Computed values

Q: What does DFT (PBE) give for zinc-blende SiGe?
A: The average volume per atom is 22.0 Å3/atom.

Task: estimate the DFT (PBEsol) result for ScInGaAlO6 (space group R3).
Answer: VRH shear modulus G 90.71 GPa, VRH-averaged elastic modulus E 236.2 GPa, elastic constant C11 347.3 GPa, elastic constant C12 161.7 GPa, elastic constant C13 124.2 GPa and elastic constant C33 288.8 GPa

Task: estimate the DFT (r2SCAN) result for the V_Br^{0} defect in SiS2-type beryllium bromide (30-atom simulation cell, Br-rich chemical potentials) (remark: doubtful: it includes the strain energy of another functional's geometry).
Answer: energy of formation 3.80 eV

Task: estimate the DFT (r2SCAN) result for the 3R-LaCuO2(11-20) surface (thickness t = 5.7 Å).
Answer: ionization energy 3.34 eV

Q: What does DFT (PBEsol) give for the (100) surface of Mg2Ge3O8 (space group C2/m) (14.6 Å film)?
A: The CBM depth below vacuum is 2.28 eV.

Q: What does DFT (r2SCAN) give for the V_O^{0} defect (site 1 of 4) in Mg4HfTiO8 (space group P222_1) (28 atoms per supercell, pure elements as reference)?
A: The energy of formation is 7.16 eV.

When bulk SrCl2 (Fm-3m) is measured, the band gap is 7.5 eV (Cl K and L2).
Task: estimate the DFT (PBE) result for the (010) surface of SrCl2 (space group Pnnm) (10.0 Å film).
Answer: calculated E_g (direct) 5.129 eV

Q: What does DFT (PBE) give for the Cu_i^{0} defect in RbCu4S3 (space group P4/mmm) (supercell size: 32 atoms) (remark: doubtful)?
A: The mean density of states in a window of roughly ±0.4 eV centred on E_F is 0.367 states/eV per atom.

Experiment gives bulk AlP (cubic, F-43m) a smallest direct gap of 3.6 eV (4.2 K, at Γ point).
Task: estimate the hybrid DFT (HSE06) result for the 2H-aluminum phosphide(10-10) surface (thickness t = 16.7 Å).
Answer: calculated E_g (direct) 2.719 eV

Task: estimate the DFT-LDA result for the Pb_Ga defect (site 2 of 3) in Ga6AsN5 (space group P31m) (substitution level 1/18).
Answer: calculated E_LUMO − E_HOMO 0.000 eV

Task: estimate the DFT (r2SCAN) result for fcc silver (remark: doubtful).
Answer: mean density of states in a window of roughly ±0.4 eV centred on E_F 0.313 states/eV per atom

Q: What does DFT (PBE) give for the Ga_Li defect in LiPt6Pd (space group P4/mmm) (substitution level 1/4)?
A: The unit cell dimension a is 3.924 Å, the c is 7.848 Å, the avg. dopant–NN distance (12 neighbors) is 2.762 Å and the atomic volume change ΔΩ/Ω_0 is 0.644 %.

Q: What does DFT (PBE) give for the PdNiGe2(100) surface (space group Pmn2_1) (thickness t = 3.5 Å)?
A: The mean density of states in a window of roughly ±0.2 eV centred on E_F is 0.576 states/eV per atom.

Q: What does PBE0@PBE give for the (001) surface of Al2Ge2O7 (space group C2/c) (13.7 Å film)?
A: The ionization energy is 9.66 eV.

Q: What does DFT-LDA give for the H_i^{0} defect in ZnGa2S2Se2 (space group Cmm2) (28 atoms per supercell, pure elements as reference)?
A: The energy of formation is 1.40 eV.

Q: What does rev-vdW-DF2 give for GeSb2Se2Te2 (space group R3m)?
A: The calculated electronic band gap is 0.25 eV.

Task: estimate the HSEsol result for Ge3SSeTe (space group Cm).
Answer: calculated largest E_g near the Fermi energy 0.583 eV and calculated E_LUMO − E_HOMO 0.583 eV

Task: estimate the PET-OMat-S+D3(BJ) (machine-learned potential) result for a neutral Mo vacancy (next to 6 S) in Mo2S3Se (space group P3m1) (24-atom cell, from the pure elements).
Answer: energy of formation 6.59 eV

Q: What does DFT (PBEsol) give for CsAg2Cl2I (space group P21/m)?
A: The average volume per atom is 31.7 Å3/atom.

Q: What does PET-OMat-S (machine-learned potential) give for TaNbTe8 (space group P422)?
A: The Debye temperature from elastic constants is 137.6 K.

Task: estimate the DFT (PBE) result for the Pb_Ga defect (2-fold site) in PdGa5 (space group I4/mcm) (substitution level 1/20) (remark: doubtful: it includes the strain energy of another functional's geometry).
Answer: ΔE_sub 1.20 eV

Task: estimate the PBEsol+U result for GaAlN2 (space group P3m1) (biaxially strained by +2% in the (0001) plane).
Answer: calculated largest E_g near the Fermi energy 2.378 eV and calculated E_LUMO − E_HOMO 2.378 eV

Q: What does LAK give for the V_Sc^{0} defect in ScInAl2O6 (space group R3) (40 atoms per supercell, pure elements as reference) (remark: doubtful: it includes the strain energy of another functional's geometry)?
A: The energy of formation is 13.49 eV.

Q: What does DFT (PBEsol) give for TaNbW2O8 (space group Cmm2)?
A: The mean density of states in a window of roughly ±0.4 eV centred on E_F is 0.378 states/eV per atom and the mixing energy relative to NbWO4 and TaWO4 in the P-421m structure is -1.783 meV atom⁻¹.

Task: estimate the DFT (PBEsol) result for the CoAl3(111) surface (space group Pm-3m) (thickness t = 6.5 Å).
Answer: workfunction 4.42 eV

Q: What does DFT (PBE) give for Ta3Mo2C5 (space group Immm)?
A: The average volume per atom is 10.9 Å3/atom.

Measurements on bulk InSe (P63/mmc) find a band gap of 1.34 eV (12 K, photoluminescence).
Q: What does r2SCAN+rVV10 give for a nanosheet of beta-indium monoselenide (space group P6_3/mmc) (2 layers thick)?
A: The calculated electronic band gap is 1.51 eV.

Q: What does PET-OMAD-S (machine-learned potential) give for Zn3CdTeSe3 (space group R3m)?
A: The bulk modulus B is 56 GPa.

Q: What does rev-vdW-DF2 give for the (110) surface of Ta2MoCo (space group Fm-3m) (8.9 Å film)?
A: The mean density of states in a window of roughly ±0.2 eV centred on E_F is 0.881 states/eV per atom, the spin polarization near E_F is 8.84 % and the largest on-site spin moment is 0.839 μB.

Q: What does r2SCAN+rVV10 give for a neutral Sb interstitial in rock-salt LaSb (space group Fm-3m) (32-atom cell, La-rich) (remark: doubtful: it includes the strain energy of another functional's geometry)?
A: The energy of formation is 6.02 eV.

Q: What does DFT (PBEsol) give for the (100) surface plane of hafnium disilicide (HfSi2) (space group Fddd) (thickness t = 3.8 Å)?
A: The surface energy per unit area is 2.07 J/m2.

Q: What does PET-OMAD-S (machine-learned potential) give for ReSTe (space group F-43m)?
A: The heat of formation is -0.41 eV/atom.